Crystal & Symmetry & System & Theory & Average volume per atom [Å³/atom] & measured \\
\hline
Pt3Zn & I4/mmm & - & HISS+SOC & 15 & Pt3Zn (Pm-3m): volume = 14.75 Å³/atom (diffraction) \\
orthorhombic Cu2SiS3 & Cmc2_1, No. 36 & under uniaxial strain of -2% in the [100] direction & r²SCAN+rVV10 & 17 & - \\